β-digallium triselenide, germanium-on-gallium substitution (site 1 of 2), 8.33% Ge doping by DFT-r2SCAN (remark: doubtful: the moment doesn't fit the electron count, so bands are partly filled on this k-mesh) -> M_tot per cell 0.898 μ_B, largest local spin magnetic moment μ_spin 0.154 μ_B
Hf3C2N in I4/mmm by DFT-PBEsol -> a 3.230 Å, cell length c 13.71 Å, theoretical density 13.31 g/cm³, average distance from each atom to its closest neighbor 2.275 Å, shortest interatomic distance 2.265 Å
CoNiSi4 in P4/mmm, (101) surface, 12.3 Å film by DFT-PBE -> work function 4.90 eV
lithium hydrogen sulfide in Pmc21, phosphorus-on-sulfur substitution (site 1 of 2), site fraction 1/8 by DFT-r2SCAN -> a 6.057 Å, length of lattice vector b 4.028 Å, cell length c 7.781 Å, avg. dopant–NN distance 1.428 Å, change in average atomic volume 1.472 %
ordered Ge1.5Si1.5N4 in P-6, oxygen-on-nitrogen substitution (next to 3 Ge), site fraction 1/16 by DFT-PBEsol (remark: doubtful) -> ΔE_sub -0.23 eV
ZnSnTe3 in R3m by DFT-PBEsol -> electronic density of states near the Fermi level (within about 0.2 eV) 0.439 states/eV per atom
MoSeTe in Cm by r²SCAN+rVV10 -> formation energy from the elements -0.51 eV/atom
K6Si2O7 in P21/c, neutral vacant potassium site (site 1 of 3), supercell size: 30 atoms by DFT-PBE -> theoretical widest gap in the density of states around E_F 3.568 eV, theoretical HOMO-LUMO energy gap ΔE_HL 0.000 eV
Na3OCl in Pm-3m, neutral Na vacancy, 35-atom cell, from the pure elements by DFT-PBEsol -> formation enthalpy 2.69 eV
YB6 in Pm-3m, (111) surface, 11.7 Å film by PBE+rVV10L (remark: doubtful: it includes the strain energy of another functional's geometry) -> E_surf 1.63 J/m²
MoAlB in C2/c by DFT-PBEsol -> a 3.189 Å, length of lattice vector b 13.98 Å, cell length c 3.090 Å
GaAl5N6 in R3, carbon-on-nitrogen substitution (site 4 of 4), 16.7% C doping by DFT-r2SCAN -> M_tot per cell 1 μ_B, largest local spin magnetic moment μ_spin 0.330 μ_B
Co3Cu3Al2 in R-3m, (10-10) slab, t_film = 5.8 Å by DFT-PBEsol -> magnetic moment 0.42 μB per atom
Ti2Ag in I4/mmm, (001) slab, t_film = 17.9 Å by r²SCAN+rVV10 -> theoretical band gap 0.00 eV
Th2CoN3 in Immm, (100) slab, t_film = 5.3 Å by DFT-r2SCAN -> work function 3.69 eV
ordered In0.5Ga0.5Se in P-3m1, 2D slab, 3-layer slab by r²SCAN+D3(BJ) (remark: doubtful) -> valence band maximum below the vacuum level 5.83 eV
CoPd, (100)-oriented slab, film thickness ~8 Å, {110}-oriented with respect to the parent cubic axes by DFT (LDA) -> work function 4.89 eV
wurtzite cadmium(II) telluride in P63mc, (10-10) slab, t_film = 4.0 Å by AM05 (remark: doubtful: it includes the strain energy of another functional's geometry) -> E_surf 0.20 J/m²
MoPt2-type VPt2, (010) slab, t_film = 3.8 Å by revPBE -> work function 5.37 eV
TiMoC in P3m1, (11-20) surface, 4.5 Å film by DFT-PBE -> work function 3.53 eV
RuPd2NiGe2 in P-4m2, manganese-on-ruthenium substitution, site fraction 1/4 by DFT-PBE -> electronic density of states near the Fermi level (within about 0.4 eV) 0.597 states/eV per atom, spin polarization ratio near the Fermi energy -15.22 %, M_tot per cell 4.311 μ_B, largest local spin magnetic moment μ_spin 3.282 μ_B
W2Mo in Fmmm, (010) slab, t_film = 6.8 Å by DFT-PBE -> work function 4.80 eV
3R-molybdenum(IV) telluride in R3m, 2D slab, 2-layer slab by PW91 (remark: doubtful) -> EA 3.85 eV [experiment: MoTe2 (P63/mmc): electron affinity 4.14 eV (film, 5.6 nm, UPS valence edge combined with the Tauc gap)]
Mg2CdZnO4 in Pm by DFT-PBEsol -> Debye temperature from elastic wave velocities 392.6 K